Computed values

rhombohedral perovskite KNbO3 / HISS / volume per atom 12.7 Å³/atom [observed: KNbO3 (P4mm): volume 12.98 Å³/atom (diffraction)]
F3FrPb (R3c) / PET-MAD-S 1.6 (machine-learned potential) (remark: doubtful) / volume per atom 22.9 Å³/atom